Computed values

| Compound | Symmetry | System | expt. | Theory | Remark | Result |
|---|---|---|---|---|---|---|
| Pa3In | I4/mmm | (112) surface | - | r²SCAN+rVV10 | - | γ_surf 1.59 J/m² |
| ZnO, doped with 10^19 cm⁻³ Li, grown at 1300 °C with anion share 0.85 and 10^0 bar of hydrogen, annealed at 800 °C | - | - | - | VASP (PBEsol) | hydrogen from H2 or its compound with the anion, whichever gives it the lower chemical potential | Fermi level EF at T = 300 K 0.131 eV; acceptor transition level relative to the VBM 0.234 eV; log10 of the compensating charge density in e/cm³ 14.65; log10 dopant solubility [cm^-3] 21.44; chemical-potential supersaturation -1.10 eV |
| Pd2Pt7Te8 | R3m | - | - | r²SCAN+rVV10 | - | magnetization M 0.00 μB/atom |
| Tl3PaS4 | I-43m | (110) surface | - | HSE06, with the vacuum from r²SCAN+rVV10 | - | IP (HSE06) 5.46 eV; electron affinity χ calculated with HSE06 3.88 eV |
| 4H-SiC:Al ([Al] = 10^19.5 cm⁻³, growth temperature 1850 °C, anion share 1) | - | - | - | VASP (PBEsol) | in holes, at the solubility limit | common logarithm of the doping limit per cubic centimetre 20.38 |
| Tl(AsF6)F2 | P1 | (001) surface | - | r²SCAN+rVV10 | - | ionization potential (semilocal DFT) 11.16 eV; semi-local DFT electron affinity (EA) 8.50 eV |
| Li3CuTe2 | Ibam | - | - | r2SCAN meta-GGA | - | formation energy from the elements -0.86 eV atom⁻¹ |
| CsLiS | P4/nmm | (001) surface | - | r²SCAN+rVV10 | - | ionization potential (semilocal DFT) 2.17 eV; semi-local DFT electron affinity (EA) -0.61 eV |
| UCoSn | P-62m | - | - | r2SCAN meta-GGA | - | mean atomic volume 19.6 Å3/atom |
| Li8HgCd3Cl16 | Pm | (001) surface | - | HSE06, with the vacuum from r²SCAN+rVV10 | - | IP (HSE06) 8.95 eV; electron affinity χ calculated with HSE06 5.20 eV |
| phosphorus-doped WS2 with a dopant concentration of 10^17 cm⁻³, grown at 900 °C and anion share 0 | - | - | - | Our DFT code (r²SCAN) | - | log₁₀ of the hole density in cm⁻³ 16.78; acceptor transition level relative to the VBM 0.113 eV; chemical-potential supersaturation -0.417 eV |
| MgCuSn | P4/nmm | - | - | r2SCAN meta-GGA | - | calculated electronic band gap 0.00 eV |
| Mn2CoGe2 | P-6m2 | - | - | r2SCAN meta-GGA | - | magnetization M 0.00 μB/atom |
| K4ZnP2 | R-3m | - | - | r²SCAN+rVV10 | - | formation energy from the elements -0.52 eV atom⁻¹ |
| PdGa | P2_13 | - | volume = 14.68 Å³/atom (295 K, diffraction) | r2SCAN meta-GGA | - | mean atomic volume 14.8 Å3/atom |
| Pb4Hf2Ta2O13 | Imm2 | ion: Mn4+ | - | r²SCAN+U, scaled to measurement | - | r2SCAN+U photon energy of the ²E_g → ⁴A_2g line of tetravalent manganese 1.79 eV |
| ErCo4B4 | P4_2/nmc | - | - | r2SCAN meta-GGA | - | volumetric mass density 8.69 g/cm^3; E_compound − E_competing phases -16 meV per atom; density of states at the Fermi energy 0.35 per eV per atom |
| Ni9S8 | Fm-3m | (111) surface | - | r²SCAN+rVV10 | - | γ_surf 0.88 J/m² |
| KGaH2 | P3121 | - | - | r2SCAN meta-GGA | - | formation energy from the elements -0.26 eV atom⁻¹ |
| HfO2: monoclinic HfO2 with 2 F and 1 N added, and 2 O removed, in charge state −1, structure d5bdb6 | - | - | - | r2SCAN meta-GGA | - | energy relative to the initial configuration -1.10 eV |
| thallium-doped SnS with a dopant concentration of 10^19 cm⁻³, grown at 430 °C and anion share 0.5 | - | - | - | VASP (PBEsol with hybrid band edges) | - | log₁₀ of the hole density in cm⁻³ 19.00; log10 of the compensating charge density in e/cm³ 13.99 |
| FeIBr | P222_1 | - | - | r²SCAN+rVV10 | - | mean atomic volume 32.8 Å3/atom |
| Pt3B | Cm | (001) surface | - | DFT (PBE) | - | E_ads(H) from DFT-PBE -0.34 eV |
| MgHgO2 | P63/mmc | - | - | r²SCAN+rVV10 | - | calculated electronic band gap 2.31 eV |